Calculated properties

We ran r2SCAN meta-GGA on Co4AlN5 [I-4] and found that its formation energy per atom is -0.11 eV/atom.
We ran r2SCAN meta-GGA on Na2MgGeO4 [Pc] and found that its formation energy per atom is -2.21 eV/atom.
We ran r2SCAN meta-GGA on Tb6N5 [P-3m1] (no spin) and found that its formation energy per atom is -1.76 eV/atom.
We ran r2SCAN meta-GGA on Mg2ThS4 [Pnma] and found that its formation energy per atom is -1.88 eV/atom.
When Al6AsP5 [Cm] is calculated with r2SCAN+rVV10, the formation energy per atom is -0.71 eV/atom.
We ran r2SCAN meta-GGA on PbB2O4 [P21/c] and found that its formation energy per atom is -2.25 eV/atom. In experiments on PbB2O4 (phase not stated), the formation enthalpy is -1550 kJ/mol.
When HfNi2Zn3 [P6/mmm] is calculated with r2SCAN meta-GGA, the formation energy per atom is -0.32 eV/atom.
We ran r2SCAN meta-GGA on Mo2SiB2 [I-4m2] and found that its formation energy per atom is -0.38 eV/atom.
We ran r2SCAN meta-GGA on V4Mn3Co [R-3m] and found that its formation energy per atom is -0.15 eV/atom.
We ran r2SCAN+U on V3As2O9 [P4bm] and found that its formation energy per atom is -2.06 eV/atom.
We ran HSE06 hybrid DFT on Ti7Ge16O45(TeO3) [P1] and found that its formation energy per atom is -2.06 eV/atom.
When LaYO2 [P4mm] is calculated with r2SCAN meta-GGA, the formation energy per atom is -3.11 eV/atom.
We ran r2SCAN meta-GGA on NaAg3Ge2O6 [P1] and found that its formation energy per atom is -1.20 eV/atom.
When Ta7Se2S [C2/m] is calculated with r2SCAN+rVV10, the formation energy per atom is -0.49 eV/atom.
We ran r2SCAN meta-GGA on Os2VGa [Fm-3m] and found that its formation energy per atom is -0.32 eV/atom.
We ran r2SCAN meta-GGA on GaTeCl [Pnnm] and found that its formation energy per atom is -0.86 eV/atom.
We ran r2SCAN meta-GGA on NaBeN [Cmce] and found that its formation energy per atom is -0.75 eV/atom.
We ran r2SCAN+rVV10 on Rb5Hf24Cl29 [C2/m] and found that its formation energy per atom is -1.62 eV/atom.
We ran r2SCAN meta-GGA on Sc3Hf2Sn3 [Cmcm] and found that its formation energy per atom is -0.60 eV/atom.
We ran r2SCAN meta-GGA on IrGa [P213] and found that its formation energy per atom is -0.42 eV/atom. As measured, IrGa (Pm-3m) has a formation enthalpy of -86.6 kJ/mol (give or take 0.019, by direct synthesis calorimetry).
When Li2GaC3 [P-3m1] is calculated with r2SCAN+rVV10, the formation energy per atom is -0.07 eV/atom.
We ran r2SCAN+rVV10 on SnSi [F-43m] and found that its formation energy per atom is 0.15 eV/atom.
When Ca2PI [R-3m] is calculated with r2SCAN meta-GGA, the formation energy per atom is -1.64 eV/atom.
When CdAl2SiAs4 [P-42m] is calculated with r2SCAN+rVV10, the formation energy per atom is -0.34 eV/atom.